DFT results

Crystal	Symmetry	Case	Functional	Remark	Result	experimental value
Al3 Si1 Y2(0001) slab	R-3m	-	DFT-r2SCAN	-	WF 2.9 eV	-
Nb3Al2O	P4132	-	DFT-r2SCAN	-	formation energy -1.0 eV per atom	-
Ba4 Si3 Zn1	Amm2	-	DFT-r2SCAN	-	net magnetic moment μ 0.0 μ_B/atom	-
Ca6 Cu2 Sn7(201) slab	C2/m	-	DFT-r2SCAN	on (201), C next to Ca, H to Ca and Cu	r2SCAN CH4* dissociation barrier 1.76 eV; Ea(CH4(g) dissociative adsorption, r2SCAN) 1.538 eV; ETS(CH4 dissociation, r²SCAN) 1.54 eV	-
Be1 P2 Zr3(100) slab	Pnma	-	r2SCAN+rVV10	-	WF 4.1 eV	-
Al12 Mg1 O24 Se2 Sr7(11-20) slab	R3m	-	DFT-r2SCAN	-	valence band maximum below the vacuum level 4.5 eV	-
α-SnSe	Pnma	-	vdW-DF3-opt2	-	theoretical density 6.07 g/cm^3; formation energy with respect to competing phases -93 meV/atom	density 6.18 g/cm³ (orthorhombic)
spinel MnFe2O4	-	-	r2SCAN+U+rVV10	-	theoretical smallest valence-to-conduction band separation at the same k-point 0.99 eV	-
Ba7 O48 Ta16 V1	P-31m	-	r2SCANh	-	theoretical density 7.13 g/cm^3; formation energy with respect to competing phases 53 meV/atom	-
Sc16Mo7SeO48	Fmmm	-	r2SCANh	-	mean atomic volume 12 Å^3/atom	-
Sn2 Te5	C2/m	S_i	the study of a defect (r2SCAN+rVV10, against HSE06's band edges)	-	defect formation enthalpy at mid-gap EF under the growth conditions most favourable to the defect 1.17 eV; interstitial formation energy at mid-gap (elemental reference) 0.68 eV	-
NaPt2Zn4	P42/mnm	(100) surface	DFT-r2SCAN	on (100), next to Pt	r2SCAN H2* dissociation barrier 0.30 eV; Ea(H2(g) dissociative adsorption, r2SCAN) 0.238 eV; dissociative chemisorption energy of H2 with fragments on neighbouring sites at the r²SCAN level -0.16 eV; ETS(H2 dissociation, r²SCAN) 0.24 eV	-
Rb2CeO3	C2/m	-	the study of doping limits (r2SCAN, against HSE06's band edges)	-	n-type Fermi-level limit below EC 0.17 eV	-
ordered In0.5Al0.5Sb(100) slab	P-4m2	-	HSE06, as a correction to r2SCAN+rVV10	-	IP_HSE06 4.95 eV; EA (HSE06, most stable surface) 3.57 eV	-
perovskite SrBiO3	-	K_i	DFT-r2SCAN	may include the filling of a band	binding energy of an extra potassium atom to the host lattice -1.58 eV; voltage for inserting one potassium atom -1.58 V	-
Ba2Fe6O11	Pnnm	interstitial H	r2SCAN+U	-	binding energy of an extra hydrogen atom to the host lattice 0.13 eV; lattice volume expansion due to a single hydrogen interstitial 4.7 Å³; change in the cell's net magnetic moment due to a single hydrogen interstitial 1 μB	-
NiGe(BO3)2	R-3	-	r2SCAN+U+rVV10	-	theoretical density 4.86 g/cm^3; formation energy with respect to competing phases -11 meV/atom	-
Fe1 Te1	Cmme	-	r2SCAN+rVV10	-	bulk modulus B 24 GPa	-
Fe3 Mn1	P4/mmm	-	DFT-r2SCAN	-	mean formation energy of a set of vacancies 1.78 eV	-
Sr2V3O9	Cc	-	r2SCAN+rVV10	-	mean atomic volume 13 Å^3/atom	-
C5 Nb5 Zr1(101) slab	C2/m	-	DFT-PBEsol	-	WF 3.8 eV	-
Zr4Pd2O	Fd-3m	-	DFT-r2SCAN	-	mean atomic volume 17 Å^3/atom	volume 17.24 Å³/atom (diffraction)
Mg1 N2 Zr1	I41/amd	-	HSE06 with spin-orbit coupling where it matters, over all directions	-	electron effective mass m* 0.28 m_e	-
Ga2 Ge1 N4 Zn1	Pmn21	-	DFT-HSE06	-	theoretical smallest valence-to-conduction band separation at the same k-point 3.19 eV; theoretical E_gap with SO coupling 3.19 eV	Ga2 Ge1 N4 Zn1 (alloy, P63mc): band gap 3.02 eV
O48 Se1 Sr24 W7	P-1	-	r2SCANh	-	formation energy -2.9 eV per atom	-
ordered In0.125Ga0.875Sb	F-43m	F_i	a hydrogen-like model (on r2SCAN+rVV10's band mass)	a hydrogen-like estimate	acceptor ionization energy 0.02 eV; deepest defect energy level (above the VBM or below the CBM, whichever is closer) 0.02 eV	-
α-P4S5	-	start: r²SCAN	G₀W₀@r2SCAN	-	min. Eg^dir (G0W0, r2SCAN start) 3.83 eV; minimum direct gap minus fundamental gap from G0W0 on top of r2SCAN 0.04 eV	-
Cu1 Pt2 Zr1(100) slab	Pmmn	-	DFT-r2SCAN	-	r2SCAN molecular adsorption energy of H2O -1.03 eV	-
Ga2 Mn1	P4/mmm	-	DFT-r2SCAN	-	formation energy -0.2 eV per atom	-
2H-SnS2	P-3m1	-	rev-vdW-DF2	-	theoretical energy band gap 1.2 eV	band gap 2.48 eV (2H polytype, hexagonal layered, single crystal, 0 K, FTIR optical absorption)
Cu1 In1 La1	P-62m	-	DFT-r2SCAN	-	theoretical energy band gap 0.0 eV	-
MoB	I41/amd	(110) surface	DFT-r2SCAN	-	WF 4.7 eV	-